SiSe2 (#152) / DFT-PBEsol (remark: without LO-TO splitting) / highest-frequency Γ mode without LO–TO splitting 428 cm⁻¹; vs experimental value: SiSe2 (bulk chain structure of edge-sharing tetrahedra, Ibam): highest zone-centre phonon = 515 cm⁻¹ (Raman)
SnHfSr2O6 (#123), at 10 GPa / DFT-PBEsol / lattice parameter a 4.017 Å / c 7.981 Å / calculated density 7.330 g cm⁻³ / average distance from each atom to its closest neighbor 2.163 Å / smallest first-neighbour distance of strontium 2.819 Å / d_max from Sr to its first coordination shell 2.843 Å
YPdScO4 (I4mm) / DFT-PBE / calculated minimum direct band gap 0.949 eV
Al4PAs3 (P-43m) / PET-OMat-S (machine-learned potential) / Voigt–Reuss–Hill shear modulus 41.29 GPa / Hill-averaged Young's modulus 103.7 GPa / second-order elastic constant C11 108.6 GPa / second-order elastic constant C12 51.76 GPa / second-order elastic constant C44 53.02 GPa / polycrystalline Poisson's ratio ν (Hill average) 0.256